| Compound | Space group | Case | Theory | Remark | Result | experimental value |
|---|---|---|---|---|---|---|
| Hf₄GeC₂S | P6̄m2 | - | rMS-RPBEl | - | density of states within about 0.2 eV of the Fermi energy 0.325 states/eV per atom | - |
| Si2Se | Cmcm | at 2 GPa | optB86b-vdW | - | cell volume per atom 22 Å³/atom | - |
| VW₃CN₃ | Amm2 | in the NbW₃CN₃ lattice | GGA-PBEsol | - | intrinsic resistivity at 300 K 24 μΩ-cm | - |
| AlScGe₂O₇ | C2 | - | r2SCAN meta-GGA | - | formation energy per atom -2.6 eV/atom | - |
| K2CdSnS4 | I-4 | - | r2SCAN meta-GGA | - | lowest optical phonon frequency at Γ (imaginary shown as negative) 55.62 1/cm; orientationally averaged electronic relative permittivity εr,∞ 4.188; n∞ (orientational average) 2.046; linear birefringence (e-ray index minus o-ray index) -0.091 | - |
| NaCl-type GaTe | - | (001) in-plane biaxial strain of +2.25% | optPBE-vdW | - | cell volume per atom 27 Å³/atom | unstrained GaTe (C2/m): volume = 29.94 Å³/atom (diffraction) |
| perovskite SrFeO₃ | - | (110) in-plane biaxial strain of -3% | rVV10 | - | net magnetic moment μ 0.7 Bohr magnetons per atom | unstrained SrFeO3 (Pm-3m): saturation moment per atom = 0.7 μB (in a saturating field, 4 K, pulsed-field magnetization along [111]) |
| Rb₂AgInI₄ | P2/m | - | PET-MAD-S 1.6 (machine-learned potential) | without LO-TO splitting | ω_max(Γ) 103 1/cm | - |
| ordered Cd₀.₅Zn₀.₅SiSb₀.₅P₁.₅ | P1 | 8 GPa | r2SCAN meta-GGA | - | lowest optical phonon frequency at Γ (imaginary shown as negative) 60.29 1/cm | - |
| ordered Mg₀.₇₅Zn₀.₂₅Te | P4̄3m | (111) in-plane biaxial strain of +4.5% | r2SCAN+D3(BJ)-ATM | without LO-TO splitting | ω_max(Γ) 265 1/cm | - |
| Sn2Se3S | C2 | - | GGA-PBEsol | - | vL (polycrystal) 2.230 km/s; transverse sound velocity vt of the polycrystalline aggregate 1.271 km/s; elastic-constant Debye temperature TD 136.0 K | - |
| Ca₆Si₂SO | C2/m | - | r2SCAN+rVV10 | - | effective mass of electrons 0.25 m0 | - |
| Hf₃In₂Al | P4/mmm | - | r2SCAN meta-GGA | - | c-axis resistivity–mean free path product 33.86 10⁻¹⁶ Ω m² | - |
| C38-type MnAlGe | - | (110) in-plane biaxial strain of -2% | r2SCAN meta-GGA | without LO-TO splitting | ω_max(Γ) 374 1/cm | - |
| Au₃Zn | P6₃/mmc | - | MACE-MPA-0 (machine-learned potential) | - | formation energy per atom -0.1 eV/atom | - |
| RhSc₂AlS₆ | R3̄ | - | HSE06 hybrid DFT | - | theoretical E_gap 1.4 eV | - |
| CaIn₂SnO₆ | R3 | - | HISS | - | cell volume per atom 13 Å³/atom | - |
| Ca2Cu2SiGe | P-6m2 | - | r2SCAN meta-GGA | doubtful: it relaxed to a cell whose proportions differ from the given one's by over 8% | cell volume per atom 21 Å³/atom | - |
| Y₆In₂GaP₃ | C2/m | (010) in-plane biaxial strain of -0.5% | HSE06 hybrid DFT | - | density of states within about 0.4 eV of the Fermi energy 0.375 states/eV per atom; E_strain 0.505 meV/atom; ⟨σ∥⟩ (tension positive) -0.678 GPa | - |
| Sc₂Co₃Pt | R3̄m | - | HSE06 hybrid DFT | - | lowest optical phonon frequency at Γ (imaginary shown as negative) 114.3 1/cm | - |
| Na₂TlInI₄ | P2/m | - | r2SCAN50 | - | theoretical E_gap 5.1 eV | - |
| ZrSi₂C₃ | Imm2 | - | SevenNet-0 (machine-learned potential) | - | formation energy per atom -0.2 eV/atom | - |
| TaW₂Ga | P4/mmm | - | PET-OMAD-S (machine-learned potential) | - | cell volume per atom 16 Å³/atom | - |
| Ca3AlN3 | P4/mmm | +2% uniaxial strain along [001] | PET-OMAD-S (machine-learned potential) | without LO-TO splitting | ω_max(Γ) 917 1/cm | - |